Computed values

Calculations on β-Si3N4 with CHGNet 0.3.0 (machine-learned potential) yield a mean atomic volume of 11 Å³ per atom. As measured, Si3N4 (P63/m) has a volume of 10.39 Å³/atom (150 K, diffraction).
Calculations on HfPtSe3Te (space group No. 6) with r2SCAN+rVV10 yield a DOS within ~0.4 eV of EF of 0.177 states/eV per atom.